Formula & Symmetry & System & Method & Remark & Result & experimental value \\
\hline
phenacite-type Li2MoO4 & - & - & r2SCAN meta-GGA & - & formation energy -2.32 eV per atom & formation enthalpy -1520 kJ/mol, or -2.251 eV/atom (298.15 K, National Bureau of Standards evaluation of thermochemical measurements) \\
Sr3Fe2MoO9 & P-3c1 & - & r2SCAN+U & - & formation energy -2.53 eV per atom & - \\
kesterite Ag2ZnGeS4 & I-4 & - & phonons at Γ and the response to a field (r2SCAN+rVV10) & - & static permittivity, as AMSET was given it 9.1; polar phonon's effective energy 34 meV & - \\
rutile-type SiO2 & - & - & Kwant, on bands from HSE06 with spin-orbit coupling & or more & tunnelling resistance at zero bias 5 log₁₀ of Ω cm² & - \\
Fe4CoAl2 & R-3m & - & r2SCAN+DMFT at 600 K with a fixed double counting, paramagnetic, with an assumed rate for phonons & - & resistivity at 600 K by DMFT 163 μΩ cm; Seebeck coefficient at 600 K by DMFT -9.9 μV/K & - \\
TiOF & P42/m & - & r2SCAN meta-GGA & - & volume 11.4 Å³ per atom & - \\
jeppeite (K2Ti6O13) & C2/m & - & BSE on r2SCAN & - & linear dichroism of the O K edge 4.19 Mb; depth of the O K edge's first peak under the conduction band by the Bethe-Salpeter equation 1.3 eV & - \\
mullite-type Bi2Ga2Al2O9 & - & - & G0W0 with spin-orbit coupling & - & computed band gap 4.71 eV & - \\
ZnBeTe2 & I-42d & - & r2SCAN meta-GGA & - & computed Kane energy of the transition across the least direct gap 0.00 eV & - \\
orthorhombic SiAs2 & Pbam & - & r2SCAN meta-GGA & - & least direct gap in r2SCAN, from whose bands the model starts 1.31 eV & - \\
YSbO4 & P21/c & temperature: 300 & HSE06 hybrid DFT & - & lattice thermal conductivity in its best direction at 300 K by the Boltzmann equation in HSE06 8.09 W/(m K); mean lattice thermal conductivity with one isotope of each element at 300 K by the Boltzmann equation in HSE06 6.46 W/(m K); share of the heat-carrying phonons' scattering that is by four-phonon collisions at 300 K by the Boltzmann equation in HSE06 4.0 %; free path beyond which half of the heat is carried at 300 K by the Boltzmann equation in HSE06 47.3 nm; lattice thermal conductivity along a at 300 K by the Boltzmann equation in HSE06 5.84 W/(m K); lattice thermal conductivity along b at 300 K by the Boltzmann equation in HSE06 5.98 W/(m K) & - \\
Pd3Bi2S2 & I213 & - & r2SCAN meta-GGA & - & volume 21.1 Å³ per atom & - \\
SrLaZnRuO6 & Pc & - & HSE06 hybrid DFT & - & computed band gap 2.76 eV & - \\
Y3MnO7 & C2221 & - & r2SCAN meta-GGA & - & bulk modulus 155 GPa & - \\
hexagonal ZnIn2S4 & P-3m1 & - & HSE06+D3 & - & formation energy -0.71 eV per atom & - \\
YRh5(30-31) surface & P6/mmm & - & r2SCAN meta-GGA & - & work function 4.30 eV & - \\
In2Zr3Te6 & C2/m & - & Boltzmann equation in r2SCAN & without scattering by electrons; metallic, and in good metals electrons carry most of the heat; the lattice part leaves out scattering by electrons, so may be too high & ratio of the best direction's lattice thermal conductivity to the worst's at 300 K by the Boltzmann equation in r2SCAN 2.11; lattice thermal conductivity in its worst direction at 300 K by the Boltzmann equation in r2SCAN 0.39 W/(m K); mean lattice thermal conductivity at 300 K by the Boltzmann equation in r2SCAN 0.65 W/(m K) & - \\
MgGeSi & Cmcm & - & r2SCAN meta-GGA & - & density 3.67 g/cm³; energy above competing phases 329 meV/atom; cohesive energy 3.27 eV/atom; states at Fermi level 0.33 per eV per atom & - \\
Ga2GeTe & I-42d & - & HSEsol & - & computed band gap 1.10 eV & - \\
alpha-CsSb & - & - & r2SCAN meta-GGA & - & density 4.38 g/cm³; energy above competing phases -38 meV/atom; cohesive energy 2.23 eV/atom & density 4.58 g/cm³ (X-ray) \\
Ga2AlN3 & Imm2 & bands: hse06, direction: fastest, kelvin: 300, field: 300, length: 50, height: 1.72 & ensemble Monte Carlo (on r2SCAN's valleys corrected by HSE06, with an input set by hand) & with an input chosen by hand & maximum drift velocity of electrons 3.02 10⁷ cm/s; field at which electrons reach 90% of their maximum velocity 180 kV/cm; field at the electrons' peak velocity 250 kV/cm; fall of the electrons' velocity between the field of its maximum and twice that field 27 %; drift velocity of electrons at 300 kV/cm 2.93 10⁷ cm/s; mean energy of electrons at 300 kV/cm 0.937 eV & - \\
TiPtSi & Pnma & - & r2SCAN meta-GGA & - & net magnetic moment 0.00 μB per atom & - \\
ordered MgTe0.75Se0.25 & P-4m2 & - & r2SCAN+rVV10 & - & lattice thermal conductivity along a at 300 K by the Boltzmann equation in r2SCAN 10.69 W/(m K); lattice thermal conductivity along b at 300 K by the Boltzmann equation in r2SCAN 10.69 W/(m K); lattice thermal conductivity along c at 300 K by the Boltzmann equation in r2SCAN 8.67 W/(m K); free path beyond which half of the heat is carried at 300 K by the Boltzmann equation in r2SCAN 93.8 nm; mean lattice thermal conductivity with one isotope of each element at 300 K by the Boltzmann equation in r2SCAN 10.50 W/(m K); share of the heat-carrying phonons' scattering that is by four-phonon collisions at 300 K by the Boltzmann equation in r2SCAN 16.0 % & - \\
Zr2V2C3(31-1) surface & C2/m & - & r2SCAN meta-GGA & - & work function 3.84 eV & - \\
Fe6Ga2B & P-62m & (10-10) surface & r2SCAN meta-GGA & - & surface energy 1.82 J/m² & - \\
P4O7S & P-1 & (01-1) surface & r2SCAN+rVV10 & - & surface energy 0.12 J/m² & - \\
CdAsP & C2 & - & Boltzmann equation in r2SCAN+rVV10 & - & share of the lattice thermal conductivity that is tunnelling between modes at 300 K by the Boltzmann equation in r2SCAN 2.00 %; ratio of the best direction's lattice thermal conductivity to the worst's at 300 K by the Boltzmann equation in r2SCAN 1.67; lattice thermal conductivity in its worst direction at 300 K by the Boltzmann equation in r2SCAN 3.24 W/(m K); mean width of the phonons, as a share of their frequency, at 300 K by the Boltzmann equation in r2SCAN 1.60 %; mean lattice thermal conductivity in r2SCAN with dispersion forces at 300 K 4 W/(m K) & - \\
BaGe2O5 & Cmce & temperature: 300, mass of: Ba, mass: 87.6 & Boltzmann equation in r2SCAN, with Ba's mass set to 87.6 & - & share of the lattice thermal conductivity that is tunnelling between modes at 300 K by the Boltzmann equation in r2SCAN, with one element's mass changed 7.24 %; share of the heat-carrying phonons' scattering that is by four-phonon collisions at 300 K by the Boltzmann equation in r2SCAN, with one element's mass changed 5.0 %; free path beyond which half of the heat is carried at 300 K by the Boltzmann equation in r2SCAN, with one element's mass changed 31.1 nm; lattice thermal conductivity along a at 300 K by the Boltzmann equation in r2SCAN, with one element's mass changed 7.11 W/(m K); lattice thermal conductivity along b at 300 K by the Boltzmann equation in r2SCAN, with one element's mass changed 5.81 W/(m K); lattice thermal conductivity along c at 300 K by the Boltzmann equation in r2SCAN, with one element's mass changed 2.68 W/(m K) & - \\
K2AsS3 & P21/c & - & r2SCAN meta-GGA & - & density 2.28 g/cm³; energy above competing phases 92 meV/atom; cohesive energy 3.10 eV/atom & - \\
GeS2 & I-42d & - & HSE06 hybrid DFT & - & lattice thermal conductivity in its best direction at 300 K by the Boltzmann equation in HSE06 8.94 W/(m K) & - \\
GdRuSn & P-62m & - & r2SCAN meta-GGA & - & formation energy -0.52 eV per atom & - \\
La3BiTe2 & Cmmm & - & Meep, on r2SCAN+rVV10 & - & wire-grid extinction ratio at 193 nm 21.3 dB; wire-grid transmittance at 193 nm 29 % & - \\